DFT results

Mn1 S2 Se4 Ta2 (P3m1) | r2SCAN | computed band-gap energy: 0.00 eV
Li5PTe (P4/mmm), on the lattice of Li5PSe | HSE06 | computed band-gap energy: 1.80 eV
AlB2-type ZrB₂ (P6/mmm), uniaxial strain ε = +1% along [0001] | LDA | computed band-gap energy: 0.00 eV
hafnium zirconium oxide (HfZrO₄) (Cmmm), strained +2.25% in shear between [100] and [001] | SCAN0 | computed band-gap energy: 6.41 eV
ilmenite-type MgGeO₃, uniaxial strain ε = -0.5% along [0001] | DD-r²SCANH | computed band-gap energy: 7.56 eV; vs experimental value: unstrained MgGeO3 (Pbca): optical gap 5.68 eV (polycrystal, 295 K, diffuse reflectance)
strontium zirconium palladium oxide (Sr₂ZrPdO₆) (Fm3̄m) | PBEsol+DMFT | computed band-gap energy: 2.69 eV
double perovskite Ca₂LaNbO₆, uniaxial strain ε = +1% along [001] | HSE06 | computed band-gap energy: 4.83 eV
SrMnSO6 (P312) | PBEsol | computed band-gap energy: 0.84 eV
zirconium sulfide (ZrS) (P4/nmm), uniaxial strain ε = +1% along [100] | LDA | computed band-gap energy: 0.00 eV; vs experimental value: unstrained ZrS (NaCl type, Fm-3m): band gap 0 eV (a metal, no gap)
MgHgZn2Te4 (Fmm2) | PBE0 | computed band-gap energy: 2.43 eV
AgPAsN (P1) | r2SCAN (remark: doubtful: the gap is so narrow that the bands may be crossed or inverted) | computed band-gap energy: 0.09 eV
tungsten aluminum oxide (WAlO₄) (Cmmm), uniaxial strain ε = +0.75% along [010] | HSE06 | computed band-gap energy: 0.00 eV